Relaxed structures from a DFT study of interstitial Pd in Y3Al5O12 (Ia-3d)

They can include metastable forms and reference structures, such as a clean host or a free molecule. Learned potentials proposed many of the starting structures, and made any amorphous part.

A periodic cell (Al40O96PdY24, charge +3, atomic moments summing to 0.9 μB), relaxed in r2SCAN with forces of up to 0.16 eV/Å left:
161
Lattice="0 0 -12.0104 0 12.0104 0 12.0104 0 0" pbc="T T T"
Al 0.006 0.021 -11.989
Al 9.019 1.476 -12.005
Al 0.033 5.938 -11.964
Y 2.893 7.534 -11.977
Y 9.022 10.544 -11.973
Y 8.99 4.384 -11.896
O 5.406 1.806 -11.655
Pd 7.996 7.568 -11.71
O 0.555 7.783 -11.688
O 11.381 10.223 -11.651
O 6.582 4.238 -11.649
O 10.187 6.333 -11.592
O 7.798 0.365 -11.403
O 4.175 5.686 -11.417
O 1.785 11.643 -11.399
O 9.625 2.574 -10.759
O 2.382 3.4 -10.799
O 3.607 9.375 -10.821
Y 0.009 2.966 -10.495
Al 5.994 3 -10.506
O 8.189 9.043 -10.55
Al 11.957 8.997 -10.51
O 6.635 6.62 -10.404
Y 5.903 9.247 -10.428
O 11.652 0.609 -10.204
O 0.351 5.428 -10.212
O 5.629 11.472 -10.221
O 3.376 1.237 -9.62
O 8.686 4.787 -9.608
O 2.617 7.23 -9.634
O 9.406 10.849 -9.534
O 7.226 2.419 -9.386
O 4.784 3.638 -9.392
O 10.746 8.397 -9.38
O 1.192 9.587 -9.396
Y 1.513 0 -9.003
Al 4.501 0.04 -8.984
Y 7.523 0.032 -8.973
Al 10.536 0.04 -8.956
Al 3.001 3.007 -9.013
Al 9.028 2.986 -8.972
Al 1.5 6.015 -9.003
Y 4.475 6.005 -8.997
Al 7.56 5.993 -8.997
Y 10.52 6.029 -8.986
Al 2.975 9.013 -9
Al 8.993 9.106 -8.897
O 4.79 8.374 -8.65
O 1.228 2.388 -8.646
O 10.806 3.61 -8.634
O 7.165 9.726 -8.499
O 9.388 1.237 -8.351
O 2.649 4.814 -8.417
O 8.627 7.256 -8.401
O 3.387 10.791 -8.434
O 6.361 5.442 -7.859
O 5.641 0.619 -7.772
O 0.374 6.638 -7.802
O 11.667 11.398 -7.768
Al 0.012 2.984 -7.515
Y 5.999 2.986 -7.51
Y 0.007 9.027 -7.491
Al 5.955 9.018 -7.466
O 3.612 2.642 -7.227
O 8.385 3.379 -7.227
O 2.401 8.655 -7.225
O 9.633 9.399 -7.185
O 1.801 0.359 -6.6
O 10.234 5.644 -6.628
O 4.218 6.383 -6.65
O 7.798 11.655 -6.564
O 11.418 1.774 -6.376
O 0.648 4.208 -6.428
O 6.598 7.794 -6.37
O 5.349 10.225 -6.335
Al 0.051 5.991 -6.069
Y 8.991 7.52 -6.079
Al 6.007 0.003 -5.984
Al 3.015 1.504 -6.007
Y 9.014 1.505 -5.987
Y 3.005 4.504 -6.016
Al 9.023 4.496 -6.041
Al 5.985 6.022 -6.047
Al 3.012 7.517 -6.021
Y 3.001 10.519 -5.981
Al 9.01 10.525 -5.972
Al 0.01 11.994 -5.99
O 5.429 4.236 -5.654
O 6.616 1.789 -5.631
O 11.369 7.754 -5.595
O 0.584 10.194 -5.595
O 4.223 0.38 -5.377
O 7.812 5.651 -5.447
O 1.805 6.389 -5.425
O 10.233 11.636 -5.359
O 2.409 2.639 -4.789
O 9.635 3.403 -4.795
O 3.604 8.621 -4.776
O 8.438 9.335 -4.791
Y 0.063 2.949 -4.53
Al 6.006 3.002 -4.519
Y 5.973 9.005 -4.504
Al 11.985 8.972 -4.471
O 11.781 5.318 -4.331
O 0.388 0.596 -4.215
O 5.606 6.601 -4.25
O 6.383 11.386 -4.2
O 8.653 1.213 -3.598
O 3.351 4.814 -3.621
O 2.639 10.786 -3.59
O 4.794 2.424 -3.374
O 7.242 3.591 -3.384
O 9.387 7.151 -3.379
Al 10.55 5.818 -3.305
O 1.216 8.372 -3.345
O 10.774 9.534 -3.269
Y 7.44 5.878 -3.167
Al 1.524 0.014 -3.004
Y 4.509 0.01 -3.006
Al 7.513 0.005 -2.999
Y 10.524 0.015 -2.996
Al 3.007 3.011 -3.001
Al 9.044 2.969 -3.005
Y 1.531 6 -3.026
Al 4.483 6.022 -3.021
Al 3.018 9.005 -3.006
Al 8.937 9.059 -3.024
O 7.212 8.415 -2.68
O 10.825 2.365 -2.649
O 1.221 3.626 -2.622
O 4.778 9.597 -2.609
O 9.487 4.739 -2.46
O 2.644 1.231 -2.396
O 8.644 10.794 -2.38
O 3.385 7.225 -2.341
O 11.444 6.57 -1.866
O 6.382 0.635 -1.797
O 5.612 5.388 -1.82
O 0.393 11.413 -1.781
Al 0.009 2.99 -1.504
Y 6.012 2.964 -1.522
Y 0.132 9.149 -1.494
Al 6.051 9.058 -1.528
Al 9.753 6.834 -1.276
O 8.422 2.631 -1.2
O 3.615 3.398 -1.216
O 2.395 9.391 -1.203
O 9.373 8.541 -1.076
O 8.043 6.127 -1.014
O 10.242 0.371 -0.604
O 1.749 5.649 -0.628
O 4.219 11.666 -0.608
O 0.615 1.783 -0.366
O 5.693 7.754 -0.358
O 6.579 10.276 -0.391
O 11.417 4.196 -0.349
Al 5.852 5.879 -0.069
Al 6.011 0.039 -0.018
Y 3.002 1.516 0
Al 2.969 4.508 -0.018
Al 3.011 10.543 -0.003

A periodic cell (Al20O48PdY12, charge +3, atomic moments summing to 1 μB), relaxed in r2SCAN with forces of up to 0.16 eV/Å left:
81
Lattice="6.0052 6.0052 -6.0052 6.0052 6.0052 6.0052 6.0052 -6.0052 -6.0052" pbc="T T T"
Al 11.927 0.05 -11.812
O 11.633 0.632 -10.117
Al 9.01 -2.98 -9.008
Al 10.478 -0.009 -8.956
Al 15.002 3.022 -8.951
O 13.221 2.416 -8.603
O 9.343 1.228 -8.388
Al 11.966 3.027 -7.508
O 8.344 3.486 -6.901
O 7.794 -0.395 -6.654
O 11.33 1.78 -6.463
O 10.136 5.536 -6.446
O 6.657 -4.301 -6.33
O 12.597 4.207 -6.349
Al 11.912 -0.001 -6.072
Al 8.974 -1.536 -6.028
Al 6.046 -0.034 -6.033
Y 9.007 1.437 -5.982
Y 15.008 4.465 -5.979
Al 12.065 5.992 -5.984
O 6.606 1.751 -5.625
Al 9.069 4.426 -5.483
O 10.175 -0.409 -5.43
O 13.816 6.349 -5.388
O 7.798 5.651 -5.29
O 14.419 2.575 -4.769
O 8.395 -2.613 -4.746
O 9.735 3.165 -4.61
Y 6.041 -2.99 -4.491
Al 6.042 3.002 -4.506
Y 12.016 2.986 -4.485
O 12.182 0.714 -4.379
O 6.417 -0.631 -4.233
O 11.59 5.393 -4.225
O 8.626 1.15 -3.556
O 15.382 4.781 -3.591
O 9.366 7.216 -3.54
O 4.796 2.407 -3.376
O 7.271 3.592 -3.386
O 13.272 8.447 -3.321
Y 4.596 0.076 -3.2
Al 7.5 -0.051 -2.957
Y 10.471 -0.018 -2.997
Al 10.512 5.995 -2.964
Y 13.499 5.974 -3.003
Al 9.026 2.89 -2.911
Y 7.482 6.048 -2.861
O 4.744 -2.376 -2.653
O 13.234 3.571 -2.632
O 10.807 2.3 -2.52
O 9.373 4.764 -2.404
O 8.637 -1.232 -2.326
O 6.307 0.553 -1.78
O 5.603 5.335 -1.771
O 11.654 6.601 -1.787
Pd 2.378 -0.628 -1.497
Al 12.059 2.927 -1.474
Y 6.011 2.99 -1.49
Y 11.95 8.925 -1.489
O 8.366 2.577 -1.198
O 3.57 3.269 -1.197
O 9.631 8.628 -1.19
O 10.265 0.311 -0.587
O 7.792 6.346 -0.561
O 11.451 4.183 -0.375
Y 9.087 4.452 -0.108
Al 9.027 1.448 -0.018
Al 9.024 7.488 -0.01
Y 3.101 1.571 0.234
O 11.485 10.249 0.346
O 5.437 1.774 0.399
O 6.624 4.256 0.433
O 10.245 6.343 0.568
O 9.667 2.595 1.15
Al 6.028 3.015 1.536
O 8.694 4.756 2.311
Al 7.444 6.004 2.452
O 4.771 3.575 2.647
Al 9.081 2.898 2.853
O 8.534 7.106 3.415
O 6.515 5.28 3.873

A periodic cell (Al20O48PdY12, charge +1, atomic moments summing to 1 μB), relaxed in r2SCAN with forces of up to 0.43 eV/Å left:
81
Lattice="6.0052 6.0052 -6.0052 6.0052 6.0052 6.0052 6.0052 -6.0052 -6.0052" pbc="T T T"
O 11.615 0.582 -10.26
Al 10.509 0.007 -9.012
O 13.232 2.336 -8.644
O 9.425 1.249 -8.333
Al 12.056 2.934 -7.466
O 8.377 3.391 -7.179
O 7.816 -0.371 -6.615
O 6.578 -4.234 -6.381
O 11.417 1.728 -6.348
O 12.603 4.111 -6.31
Y 9.054 1.496 -6.073
Al 9.024 -1.508 -6.004
Y 15.08 4.388 -5.957
Al 8.997 4.51 -5.969
Al 11.941 5.882 -5.985
O 13.726 6.105 -5.682
O 6.646 1.758 -5.616
O 10.207 -0.363 -5.366
O 7.788 5.653 -5.401
O 8.436 -2.63 -4.784
O 14.441 2.566 -4.757
O 9.586 3.321 -4.794
Y 6.062 -2.989 -4.51
Y 12.031 2.95 -4.481
Al 6.012 2.985 -4.515
O 6.33 -0.662 -4.296
O 12.401 0.609 -4.194
O 11.659 5.384 -4.186
O 15.392 4.76 -3.573
O 9.396 7.208 -3.636
O 4.813 2.372 -3.361
O 7.216 3.639 -3.421
O 13.328 8.392 -3.413
O 8.64 1.136 -3.278
Al 7.499 -0.211 -3.157
Y 10.568 -0.106 -3.057
Y 4.501 0 -3.014
Al 3.012 2.979 -2.98
Al 9.019 3.081 -3.027
Y 7.509 6 -3.016
Al 10.522 6.015 -2.996
Al 9.037 8.941 -2.998
Al 3.105 -2.831 -2.859
Y 13.512 5.91 -2.912
O 10.775 2.409 -2.652
O 13.24 3.573 -2.624
O 4.859 -2.281 -2.432
O 8.629 -1.318 -2.424
O 9.381 4.815 -2.418
O 2.659 1.243 -2.335
O 6.575 0.54 -1.813
O 5.637 5.404 -1.788
O 11.659 6.642 -1.795
Al 11.987 2.982 -1.514
Y 5.957 3.111 -1.52
Y 12.047 8.989 -1.507
O 8.288 2.748 -1.301
Al 8.381 1.01 -1.194
O 3.63 3.379 -1.203
O 9.63 8.577 -1.213
O 10.064 0.324 -0.804
O 4.213 -0.369 -0.58
O 7.797 6.343 -0.603
O 11.434 4.241 -0.449
Al 11.998 0.001 -0.019
Y 3.015 1.503 0.005
Y 9.039 4.456 0.001
Al 6.036 5.994 0.017
Al 11.99 5.991 -0.038
Al 9.013 7.453 0.007
O 5.473 1.746 0.319
O 11.402 10.208 0.35
O 6.595 4.227 0.389
O 10.238 6.351 0.608
Pd 8.968 1.45 1.088
Al 6.056 2.955 1.478
O 9.937 3.126 1.477
O 8.627 4.873 2.515
O 4.839 3.536 2.634
Al 7.507 6.069 3.067
O 6.361 5.406 4.234

A periodic cell (Al20O48PdY12, charge +3, atomic moments summing to 0.9 μB), relaxed in r2SCAN with forces of up to 0.18 eV/Å left:
81
Lattice="6.0052 6.0052 -6.0052 6.0052 6.0052 6.0052 6.0052 -6.0052 -6.0052" pbc="T T T"
O 11.609 0.6 -10.23
Al 10.517 -0.007 -8.98
Al 9.098 3.15 -8.845
O 13.262 2.379 -8.634
O 9.406 1.227 -8.335
Al 12.061 2.95 -7.475
O 8.343 3.38 -7.196
O 7.804 -0.383 -6.573
O 6.6 -4.228 -6.359
O 11.424 1.75 -6.354
O 12.611 4.16 -6.329
Y 9.049 1.494 -6.058
Al 9.038 -1.507 -5.989
Y 15.077 4.383 -5.96
Al 8.982 4.5 -5.972
Al 11.897 5.899 -5.988
Al 6.039 6.018 -5.971
O 13.705 6.211 -5.731
O 6.638 1.758 -5.604
O 10.22 -0.354 -5.354
O 7.796 5.654 -5.389
O 8.455 -2.607 -4.75
O 14.428 2.591 -4.768
O 9.583 3.32 -4.797
Y 6.114 -2.999 -4.52
Al 6.013 2.992 -4.507
Y 12.027 2.959 -4.485
O 6.313 -0.7 -4.302
O 12.423 0.604 -4.204
O 11.687 5.394 -4.184
O 15.377 4.787 -3.602
O 9.405 7.216 -3.636
O 13.464 8.268 -3.617
O 4.801 2.387 -3.365
O 7.219 3.646 -3.414
O 8.628 1.12 -3.268
Al 7.503 -0.265 -3.189
Y 10.591 -0.079 -3.101
Y 4.505 0.026 -3.023
Al 3.005 2.969 -2.985
Al 9.019 3.107 -3.028
Y 7.521 6.016 -3.004
Al 10.533 6.027 -3.003
Al 9.071 8.939 -2.985
Y 13.505 5.832 -2.81
O 10.765 2.376 -2.653
O 13.229 3.557 -2.609
O 4.847 -2.329 -2.513
O 8.698 -1.272 -2.374
O 9.398 4.822 -2.411
O 2.659 1.228 -2.343
O 6.572 0.516 -1.851
O 5.643 5.408 -1.771
O 11.665 6.654 -1.787
Al 11.969 2.96 -1.504
Y 5.946 3.136 -1.529
Y 12.024 8.998 -1.467
Al 8.341 1.022 -1.335
O 8.288 2.749 -1.274
O 3.614 3.396 -1.212
O 9.651 8.59 -1.197
O 4.2 -0.394 -0.606
O 9.983 0.506 -0.559
O 7.812 6.348 -0.613
O 11.402 4.222 -0.432
Y 3.024 1.509 -0.001
Y 9.019 4.486 -0.025
Al 6.05 6.006 0.013
Al 11.974 5.993 -0.02
Al 9.014 7.463 0.015
O 5.45 1.743 0.285
O 11.396 10.223 0.35
O 6.607 4.231 0.384
O 10.225 6.346 0.619
Pd 8.923 1.396 1.06
Al 6.069 2.937 1.438
O 9.87 2.952 1.459
O 8.627 4.829 2.506
O 4.907 3.51 2.641
Al 7.509 6.048 3.071
O 6.314 5.446 4.255

A periodic cell (Al40O96PdY24, charge +3, atomic moments summing to 0.9 μB), relaxed in r2SCAN:
161
Lattice="0 0 -12.0104 0 12.0104 0 12.0104 0 0" pbc="T T T"
Al 0.041 0.028 -11.986
Al 6.007 6.007 -11.995
Al 9.007 7.465 -12.004
Y 9.071 10.388 -11.982
Al 5.876 11.915 -12.009
O 7.692 0.201 -11.759
O 5.447 1.752 -11.737
O 11.384 10.266 -11.659
O 6.615 4.229 -11.646
O 0.588 7.81 -11.647
O 4.229 5.631 -11.391
O 10.223 6.35 -11.396
O 1.792 11.655 -11.419
Pd 8.921 1.398 -10.974
O 2.459 3.373 -10.799
O 8.412 8.609 -10.789
O 3.62 9.392 -10.811
O 9.885 2.93 -10.558
Al 6.058 2.952 -10.582
Y 0.154 3.096 -10.51
Al 0.002 9.032 -10.52
Y 5.998 8.966 -10.52
O 11.613 0.608 -10.237
O 0.393 5.407 -10.231
O 6.387 6.623 -10.215
O 5.677 11.42 -10.205
O 3.39 1.211 -9.646
O 7.459 2.261 -9.646
O 2.637 7.228 -9.623
O 9.358 10.807 -9.622
O 8.624 4.816 -9.543
O 4.902 3.511 -9.382
O 10.797 8.426 -9.387
O 1.219 9.635 -9.396
Al 4.505 0.007 -9.015
Al 3.057 2.984 -9.01
Al 1.522 6.008 -9.006
Y 4.51 6.016 -9.015
Al 7.5 6.037 -8.977
Y 10.527 6.043 -9.016
Al 3.003 9.011 -9.024
Al 9.017 8.98 -8.996
Y 1.516 12.007 -9.014
Al 10.523 11.998 -8.989
Al 9.097 3.152 -8.859
Y 7.491 11.856 -8.831
O 4.784 8.383 -8.66
O 1.255 2.391 -8.639
O 7.224 9.587 -8.633
O 10.851 3.679 -8.529
O 2.672 4.776 -8.438
O 8.65 7.235 -8.38
O 3.378 10.803 -8.416
O 9.402 1.221 -8.346
O 5.646 0.639 -7.801
O 6.366 5.391 -7.786
O 0.377 6.602 -7.795
O 11.649 11.401 -7.789
Al 0.072 2.992 -7.478
Y 5.988 3.024 -7.476
Y 0.022 9 -7.512
Al 5.986 8.975 -7.52
O 3.633 2.63 -7.227
O 8.357 3.38 -7.207
O 2.393 8.643 -7.235
O 9.618 9.39 -7.224
O 1.792 0.373 -6.632
O 10.216 5.624 -6.595
O 4.214 6.374 -6.611
O 7.792 11.626 -6.591
O 11.421 1.783 -6.372
O 0.646 4.217 -6.355
O 6.608 7.78 -6.385
O 5.376 10.216 -6.435
Y 9.042 1.501 -6.072
Al 0.032 0.003 -6.024
Al 2.998 1.506 -6.017
Y 3.002 4.511 -6.005
Al 8.992 4.515 -5.983
Al 0.003 6.001 -6.004
Al 5.997 5.998 -6.011
Al 2.991 7.506 -6.017
Y 9.013 7.505 -6.003
Y 2.992 10.505 -6.026
Al 9.024 10.493 -6
Al 5.953 11.997 -6.035
O 5.401 4.183 -5.653
O 6.647 1.743 -5.61
O 11.398 7.788 -5.647
O 0.592 10.228 -5.637
O 4.209 0.373 -5.415
O 7.784 5.644 -5.393
O 1.784 6.378 -5.397
O 10.202 11.666 -5.381
O 2.396 2.626 -4.795
O 9.562 3.317 -4.804
O 3.595 8.645 -4.803
O 8.396 9.415 -4.764
Y 0.015 3.009 -4.497
Al 6.002 2.973 -4.511
Y 5.942 8.949 -4.537
Al 0.002 8.995 -4.516
O 6.274 11.304 -4.315
O 0.39 0.598 -4.231
O 11.632 5.386 -4.22
O 5.62 6.597 -4.231
O 3.373 4.779 -3.614
O 9.377 7.228 -3.622
O 2.626 10.808 -3.6
O 4.789 2.367 -3.373
O 7.208 3.631 -3.414
O 1.212 8.403 -3.381
O 10.794 9.609 -3.376
O 8.617 1.121 -3.291
Al 7.475 11.749 -3.219
Y 10.581 11.941 -3.109
Al 1.502 0.013 -2.988
Y 4.47 -0.001 -3.033
Al 2.984 3.002 -3.017
Al 9.012 3.115 -3.033
Y 1.5 5.999 -3.009
Al 4.486 6.011 -3.014
Y 7.495 6.03 -3.018
Al 10.521 6.03 -3.012
Al 2.989 9.005 -3.012
Al 9.011 8.964 -3.001
O 7.204 8.397 -2.652
O 10.762 2.411 -2.649
O 1.206 3.589 -2.633
O 4.773 9.611 -2.644
O 2.635 1.217 -2.386
O 9.379 4.825 -2.412
O 3.364 7.226 -2.405
O 8.646 10.765 -2.358
O 6.554 0.532 -1.879
O 5.624 5.414 -1.793
O 11.646 6.631 -1.795
O 0.316 11.469 -1.774
Al 11.98 3.002 -1.507
Y 5.921 3.145 -1.546
Y 0.021 8.982 -1.514
Al 5.97 8.966 -1.521
Al 8.325 1.008 -1.359
O 8.289 2.738 -1.28
O 3.601 3.388 -1.231
O 9.613 8.6 -1.211
O 2.369 9.382 -1.225
O 9.972 0.511 -0.592
O 1.791 5.643 -0.606
O 7.795 6.351 -0.61
O 4.195 11.636 -0.649
O 0.59 1.801 -0.356
O 11.412 4.237 -0.392
O 5.388 7.762 -0.373
O 6.538 10.177 -0.373
Y 3.005 1.517 -0.025
Al 3.015 4.523 -0.01
Y 9.015 4.498 -0.025
Al 0.002 6.014 -0.013
Y 2.999 7.506 -0.002
Al 2.982 10.501 -0.013

A periodic cell (Al20O48PdY12, charge +1, atomic moments summing to 1 μB), relaxed in r2SCAN with forces of up to 0.14 eV/Å left:
81
Lattice="6.0052 6.0052 -6.0052 6.0052 6.0052 6.0052 6.0052 -6.0052 -6.0052" pbc="T T T"
O 12.062 0.837 -10.488
Pd 10.472 1.113 -9.39
O 13.256 2.447 -8.606
Al 10.072 -0.894 -8.148
O 9.177 0.646 -7.927
Al 11.989 3.006 -7.539
O 8.458 3.332 -7.275
O 9.594 -2.372 -7.237
O 6.739 -4.13 -6.556
O 7.676 -0.465 -6.365
O 11.401 1.767 -6.418
O 12.599 4.229 -6.405
Al 9.075 4.486 -6.075
Y 15.058 4.512 -6.018
Y 8.912 1.487 -5.9
Al 8.947 -1.476 -5.809
O 6.57 1.82 -5.628
O 7.873 5.617 -5.522
O 10.238 -0.372 -5.371
O 13.803 6.381 -5.434
O 14.368 2.594 -4.862
O 9.624 3.378 -4.822
O 8.443 -2.706 -4.732
Y 6.149 -2.905 -4.573
Y 11.967 3.009 -4.566
Al 5.99 3.06 -4.502
O 11.582 5.417 -4.277
O 6.355 -0.58 -4.167
O 12.378 0.649 -4.234
O 15.325 4.67 -3.662
O 8.638 1.221 -3.585
O 9.368 7.214 -3.6
O 7.251 3.611 -3.401
O 13.283 8.423 -3.386
O 4.79 2.459 -3.33
Al 14.913 2.926 -3.139
Y 13.45 6.022 -3.14
Al 7.524 -0.005 -2.982
Y 10.524 0.024 -2.996
Y 4.535 0.056 -3.017
Al 9.032 3.028 -3.032
Y 7.482 6.018 -3.036
Al 10.496 6.007 -3.015
Al 9.036 8.983 -2.962
O 4.768 -2.345 -2.669
O 10.787 2.416 -2.671
O 13.192 3.65 -2.727
O 8.677 -1.205 -2.399
O 2.656 1.269 -2.407
O 9.379 4.791 -2.412
O 6.408 0.627 -1.781
O 11.665 6.609 -1.822
O 5.731 5.276 -1.741
Al 11.998 3.071 -1.568
Y 6.177 2.922 -1.486
Y 12.026 9.011 -1.502
O 8.438 2.638 -1.23
O 9.664 8.649 -1.214
O 4.244 -0.352 -0.681
O 10.27 0.41 -0.613
O 7.803 6.37 -0.636
O 11.346 4.23 -0.395
Y 9.031 4.536 -0.056
Al 9.01 7.504 -0.055
Al 5.994 -0.011 -0.036
Y 3.002 1.483 -0.011
Al 9.028 1.504 -0.019
Al 6.047 6.015 0.023
Al 11.974 6.026 0.007
O 5.391 1.806 0.352
O 6.658 4.211 0.392
O 11.436 10.28 0.35
O 10.226 6.403 0.592
O 9.569 2.667 1.215
Al 6.015 3.008 1.5
O 8.637 4.907 2.351
O 4.814 3.596 2.641
Al 8.947 3.242 2.949
Al 7.506 6.09 2.981
O 6.407 5.406 4.166
Al 6.102 6.051 5.894

A periodic cell (Al20O48PdY12, charge +4), relaxed in HSE06 with forces of up to 0.18 eV/Å left:
81
Lattice="6.0052 6.0052 -6.0052 6.0052 6.0052 6.0052 6.0052 -6.0052 -6.0052" pbc="T T T"
O 11.752 0.807 -10.242
O 10.788 3.315 -8.635
O 13.091 2.35 -8.545
Pd 11.286 1.369 -8.411
Al 10.055 -0.924 -8.24
O 9.456 0.77 -8.13
Al 12.127 3.332 -7.426
O 8.439 3.315 -7.274
O 9.67 -2.335 -7.239
O 7.755 -0.386 -6.506
O 11.385 1.907 -6.486
O 6.644 -4.189 -6.423
O 12.703 4.35 -6.24
Al 9.038 4.485 -6.07
Y 15.06 4.532 -5.978
Y 8.88 1.513 -5.894
Al 8.972 -1.448 -5.829
O 6.58 1.813 -5.612
O 7.827 5.642 -5.461
O 10.259 -0.308 -5.417
O 13.799 6.448 -5.373
O 14.336 2.574 -4.861
O 8.41 -2.69 -4.755
O 9.608 3.377 -4.808
Y 6.066 -2.928 -4.63
Al 5.985 3.044 -4.496
Y 11.963 3.035 -4.478
O 6.322 -0.635 -4.175
O 12.371 0.642 -4.205
O 11.607 5.445 -4.221
O 15.258 4.669 -3.681
O 8.629 1.196 -3.597
O 9.346 7.215 -3.593
O 7.234 3.597 -3.365
O 13.238 8.421 -3.375
O 4.778 2.467 -3.317
Al 14.867 2.923 -3.154
Y 7.593 5.857 -3.166
Y 4.507 0.196 -3.091
Y 13.447 6.056 -3.119
Al 7.504 -0.02 -3.007
Y 10.503 0.015 -2.969
Al 9.048 2.988 -3.004
Al 10.508 6.029 -2.978
Al 9.105 8.997 -3.004
O 10.792 2.374 -2.659
O 13.173 3.61 -2.684
O 8.595 -1.267 -2.414
O 2.626 1.287 -2.364
O 9.41 4.774 -2.407
O 6.38 0.6 -1.792
O 5.705 5.513 -1.836
O 11.672 6.644 -1.807
Y 6.215 2.826 -1.481
Al 11.986 3.013 -1.535
Y 12.002 9.021 -1.487
O 8.455 2.626 -1.213
O 9.614 8.661 -1.232
O 4.249 -0.405 -0.698
O 10.235 0.387 -0.599
O 7.779 6.338 -0.616
O 11.381 4.231 -0.405
Al 12.015 0.025 -0.058
Y 9.054 4.529 -0.053
Al 8.984 7.498 -0.069
Al 5.993 0.055 0.033
Y 3.003 1.488 -0.023
Al 9.049 1.525 0.045
Al 11.986 6.03 -0.024
Al 6.104 5.95 0.126
O 6.621 4.181 0.335
O 5.348 1.805 0.353
O 11.423 10.271 0.381
O 10.226 6.411 0.574
O 9.576 2.693 1.26
Al 5.992 3.003 1.493
O 8.688 4.911 2.41
O 4.811 3.629 2.626
Al 8.873 3.198 2.918
Al 7.5 6.069 3.026
O 6.38 5.405 4.2

A periodic cell (Al20O48PdY12, charge +3, net moment 1 μB), relaxed in HSE06 with forces of up to 0.31 eV/Å left:
81
Lattice="6.0052 6.0052 -6.0052 6.0052 6.0052 6.0052 6.0052 -6.0052 -6.0052" pbc="T T T"
O 11.617 0.595 -10.209
Al 8.977 -2.896 -8.876
Al 10.509 0.056 -8.947
Al 9.034 2.979 -8.936
O 13.215 2.411 -8.682
O 9.387 1.236 -8.257
Al 12.071 3.053 -7.525
O 8.36 3.388 -7.191
O 7.734 -0.338 -6.568
O 12.611 4.277 -6.414
O 6.585 -4.211 -6.34
O 11.772 1.745 -6.341
Al 8.961 -1.469 -5.978
Al 11.836 -0.133 -6.019
Al 9.023 4.529 -6.027
Al 6.047 -0.088 -5.86
Y 8.854 1.536 -5.928
Y 15.006 4.545 -5.948
O 6.537 1.777 -5.664
O 10.167 -0.297 -5.354
O 7.786 5.643 -5.437
O 13.816 6.393 -5.402
O 8.388 -2.615 -4.788
O 9.635 3.358 -4.845
Y 5.966 -3.05 -4.46
Al 5.93 2.994 -4.501
O 14.175 3.042 -4.532
Y 11.921 3.198 -4.424
O 11.754 5.429 -4.299
O 6.362 -0.611 -4.137
O 8.62 1.22 -3.583
O 15.369 4.876 -3.516
O 9.34 7.221 -3.532
O 7.2 3.57 -3.391
O 4.733 2.431 -3.344
Al 10.505 5.946 -3.29
O 13.216 8.396 -3.33
Y 7.473 5.885 -3.14
Al 8.923 -2.957 -3.038
Y 4.512 0.047 -2.95
Al 9.003 2.986 -2.984
Y 13.535 6.03 -2.971
Al 7.503 0.009 -2.949
Y 10.466 0.016 -2.947
O 4.777 -2.413 -2.577
O 10.811 2.336 -2.64
O 9.48 4.745 -2.582
O 13.14 3.751 -2.476
O 8.656 -1.198 -2.363
O 2.621 1.272 -2.37
O 6.373 0.674 -1.781
O 5.649 5.397 -1.767
O 11.394 6.636 -1.845
Y 6.006 2.995 -1.491
Y 12.128 9.154 -1.487
Al 11.948 3.012 -1.441
O 8.426 2.683 -1.172
O 3.614 3.424 -1.157
Al 9.815 6.859 -1.095
O 8.133 6.117 -0.996
O 9.341 8.537 -1.043
O 4.209 -0.32 -0.602
O 10.221 0.379 -0.62
O 11.341 4.204 -0.279
Al 6.047 0.044 -0.048
Al 11.981 0.035 0.005
Y 2.965 1.538 -0.023
Al 9.018 1.499 0.009
Y 8.958 4.398 0.21
Pd 7.974 7.576 0.31
O 5.374 1.794 0.394
O 6.548 4.225 0.428
O 11.382 10.234 0.351
O 10.209 6.332 0.551
O 9.606 2.562 1.295
Al 5.958 2.972 1.556
O 6.656 6.629 1.619
O 8.675 4.786 2.466
O 4.756 3.566 2.742
Al 7.561 6.022 3.04
O 6.356 5.448 4.167

A periodic cell (Al20O48PdY12, charge +2), relaxed in HSE06 with forces of up to 0.17 eV/Å left:
81
Lattice="6.0052 6.0052 -6.0052 6.0052 6.0052 6.0052 6.0052 -6.0052 -6.0052" pbc="T T T"
O 11.633 0.588 -10.231
Al 10.513 0.007 -9.002
O 13.253 2.363 -8.638
O 9.417 1.235 -8.339
Al 12.063 2.942 -7.467
O 8.36 3.38 -7.214
O 7.816 -0.374 -6.604
O 6.597 -4.224 -6.359
O 11.418 1.736 -6.351
O 12.602 4.122 -6.31
Y 9.06 1.49 -6.093
Al 9.031 -1.504 -5.988
Al 8.988 4.496 -5.981
Al 11.915 5.878 -5.974
Al 6.034 6.023 -5.973
Y 15.071 4.396 -5.939
O 13.702 6.131 -5.679
O 6.643 1.768 -5.618
O 7.801 5.652 -5.398
O 10.204 -0.35 -5.34
O 8.458 -2.618 -4.758
O 14.438 2.581 -4.762
O 9.57 3.303 -4.807
Y 6.075 -3.002 -4.506
Y 12.03 2.948 -4.488
Al 6.01 2.991 -4.512
O 6.324 -0.688 -4.303
O 12.408 0.604 -4.19
O 11.666 5.374 -4.173
O 15.387 4.775 -3.584
O 9.403 7.21 -3.629
O 13.457 8.282 -3.627
O 4.811 2.378 -3.359
O 7.207 3.657 -3.42
Al 7.508 -0.262 -3.179
O 8.624 1.12 -3.247
Y 10.575 -0.061 -3.073
Y 4.503 0.015 -3.012
Al 3.009 2.969 -2.98
Al 9.009 3.098 -3.03
Y 7.522 6.017 -3
Al 10.531 6.021 -2.994
Al 9.067 8.938 -2.983
Al 3.145 -2.852 -2.872
Y 13.513 5.857 -2.873
O 10.77 2.391 -2.654
O 13.232 3.561 -2.62
O 4.874 -2.292 -2.472
O 8.694 -1.286 -2.385
O 9.389 4.819 -2.413
O 2.662 1.228 -2.335
O 6.568 0.497 -1.841
O 5.639 5.413 -1.78
O 11.681 6.66 -1.802
Al 11.978 2.968 -1.504
Y 5.943 3.143 -1.531
Y 12.038 8.999 -1.482
Al 8.309 1.014 -1.275
O 8.263 2.753 -1.298
O 3.618 3.388 -1.201
O 9.651 8.592 -1.194
O 4.203 -0.382 -0.586
O 9.962 0.509 -0.572
O 7.811 6.343 -0.602
O 11.419 4.234 -0.442
Y 3.026 1.505 0.009
Y 9.035 4.463 -0.01
Al 6.047 6.003 0.02
Al 11.986 5.993 -0.033
Al 9.019 7.459 0.014
O 5.454 1.747 0.281
O 11.398 10.218 0.34
O 6.594 4.232 0.378
O 10.232 6.34 0.613
Pd 8.854 1.473 1.011
Al 6.065 2.939 1.436
O 9.902 2.992 1.444
O 8.633 4.847 2.513
O 4.908 3.515 2.645
Al 7.507 6.052 3.075
O 6.313 5.447 4.255
